Calculations on antiperovskite Sc$_{3}$BIn [Pm$\bar{3}$m, No. 221] with PBEsol (remark: without LO-TO splitting) yield a highest optical phonon frequency at Γ of 458 1/cm.
With PET-OMAD-S (machine-learned potential), we obtain for tetragonal Ir$_{2}$BaP$_{2}$ [I4/mmm, No. 139] (remark: without LO-TO splitting) a highest optical phonon frequency at Γ of 407 1/cm.
Calculations on tetragonal CuNa$_{2}$KO$_{2}$ [I4mm, No. 107] with PBEsol (remark: without LO-TO splitting) yield a highest optical phonon frequency at Γ of 625 1/cm.
With PBEsol, we obtain for diamond cubic Si [Fd-3m] (at 4 GPa) (remark: without LO-TO splitting) a highest optical phonon frequency at Γ of 530 1/cm. When Si (diamond cubic, Fd-3m) at ambient pressure is measured, the highest zone-centre phonon is 520 cm⁻¹ (single crystal, micro-Raman).
Calculations on rocksalt hafnium carbide with PBE (remark: without LO-TO splitting) yield a highest optical phonon frequency at Γ of 425 1/cm.
With PBEsol, we obtain for cubic AlMoWTa [F$\bar{4}$3m, No. 216] (remark: without LO-TO splitting) a highest optical phonon frequency at Γ of 320 1/cm.
With MACE-MPA-0+D3(BJ) (machine-learned potential), we obtain for B2PSb [R3m] (remark: without LO-TO splitting) a highest optical phonon frequency at Γ of 570 1/cm.
Calculations on rhombohedral thallium bismuth selenide [R$\bar{3}$m, No. 166] with PBEsol (remark: without LO-TO splitting) yield a highest optical phonon frequency at Γ of 144 1/cm.
With MACE-MPA-0 (machine-learned potential), we obtain for B2 CuPd [Pm$\bar{3}$m, No. 221] (-2% [110] uniaxial strain) (remark: without LO-TO splitting) a highest optical phonon frequency at Γ of 204 1/cm.
With PBEsol, we obtain for zinc telluride (remark: without LO-TO splitting) a highest optical phonon frequency at Γ of 182 1/cm. Experiment gives it a highest zone-centre phonon of 177 cm⁻¹ (zinc blende, single crystal, 300 K, off-resonance Raman).
With PBEsol, we obtain for 2H-silicon carbide [P6$_{3}$mc, No. 186] (external pressure of 6 GPa) (remark: without LO-TO splitting) a highest optical phonon frequency at Γ of 854 1/cm. Measurements on SiC (3-layer polytype, F-43m) at ambient pressure find a highest zone-centre phonon of 795 cm⁻¹ (Raman).
With MACE-MPA-0 (machine-learned potential), we obtain for cubic In$_{3}$La [Pm$\bar{3}$m, No. 221] (remark: without LO-TO splitting) a highest optical phonon frequency at Γ of 133 1/cm.
With CHGNet 0.3.0 (machine-learned potential), we obtain for hcp hafnium (external pressure of 1 GPa) (remark: without LO-TO splitting) a highest optical phonon frequency at Γ of 90 1/cm.
With PET-OMAD-S (machine-learned potential), we obtain for antifluorite magnesium stannide [Fm$\bar{3}$m, No. 225] (remark: without LO-TO splitting) a highest optical phonon frequency at Γ of 211 1/cm. In experiments on it, the highest zone-centre phonon is 221 cm⁻¹ (antifluorite, ceramic, 300 K, Raman spectroscopy).
With PET-OMat-S (machine-learned potential), we obtain for TaVC [P3m1] (remark: without LO-TO splitting) a highest optical phonon frequency at Γ of 628 1/cm.
Calculations on LiRhAl2 [Fm-3m] with PBEsol (remark: without LO-TO splitting) yield a highest optical phonon frequency at Γ of 456 1/cm.
With PET-OMAD-S (machine-learned potential), we obtain for rhombohedral MgPdF$_{6}$ [R$\bar{3}$, No. 148] (remark: without LO-TO splitting) a highest optical phonon frequency at Γ of 592 1/cm.
With PBEsol, we obtain for GaAlBAs3 [P3m1] (+1% biaxial strain in the (11-20) plane) (remark: without LO-TO splitting) a highest optical phonon frequency at Γ of 615 1/cm.
Calculations on monoclinic Al$_{2}$GaNSb$_{2}$ [Cm, No. 8] with PBEsol (remark: without LO-TO splitting) yield a highest optical phonon frequency at Γ of 634 1/cm.
With PET-MAD-S 1.6 (machine-learned potential), we obtain for nickeline (NiAs) [P63/mmc] (at 15 GPa) (remark: without LO-TO splitting) a highest optical phonon frequency at Γ of 357 1/cm.
Calculations on Li2O [Fm-3m] with WC (remark: without LO-TO splitting) yield a highest optical phonon frequency at Γ of 538 1/cm. Experimentally, Li2O (Fm-3m) has a highest zone-centre phonon of 520 cm⁻¹ (antifluorite, powder, Raman spectroscopy).
With PBEsol, we obtain for cubic perovskite cesium cadmium bromide [Pm$\bar{3}$m, No. 221] (remark: without LO-TO splitting) a highest optical phonon frequency at Γ of 155 1/cm.
Calculations on trigonal In$_{2}$CuAu [P$\bar{3}$m1, No. 164] with r2SCAN (remark: without LO-TO splitting) yield a highest optical phonon frequency at Γ of 201 1/cm.
With LDA, we obtain for rhombohedral potassium lanthanum sulfide [R$\bar{3}$m, No. 166] (remark: without LO-TO splitting) a highest optical phonon frequency at Γ of 246 1/cm.
Calculations on trigonal TiSiC$_{2}$ [P3m1, No. 156] with LDA (remark: without LO-TO splitting) yield a highest optical phonon frequency at Γ of 731 1/cm.
With CHGNet 0.3.0 (machine-learned potential), we obtain for AuGa2 [Fm-3m] (+2.4% uniaxial strain along [001], other dimensions held) (remark: without LO-TO splitting) a highest optical phonon frequency at Γ of 62 1/cm.
Calculations on Li2MgPb [Fm-3m] with PET-OMAD-S (machine-learned potential) (remark: without LO-TO splitting) yield a highest optical phonon frequency at Γ of 307 1/cm.
Calculations on rhombohedral AlPt [R$\bar{3}$m, No. 166] with PBEsol (remark: without LO-TO splitting) yield a highest optical phonon frequency at Γ of 313 1/cm.
Calculations on LaPt2 [Fd-3m] (on the lattice of YPt2) with PBEsol (remark: without LO-TO splitting) yield a highest optical phonon frequency at Γ of 241 1/cm.
Calculations on ruthenium (external pressure of 6 GPa) with PBEsol (remark: without LO-TO splitting) yield a highest optical phonon frequency at Γ of 279 1/cm.
With PBEsol, we obtain for AuCu3-type ScIn3 [Pm-3m] (remark: without LO-TO splitting) a highest optical phonon frequency at Γ of 190 1/cm.
With PBEsol, we obtain for antifluorite Li2S [Fm-3m] (remark: without LO-TO splitting) a highest optical phonon frequency at Γ of 385 1/cm. As measured, it has a highest zone-centre phonon of 373 cm⁻¹ (powder, Raman spectroscopy).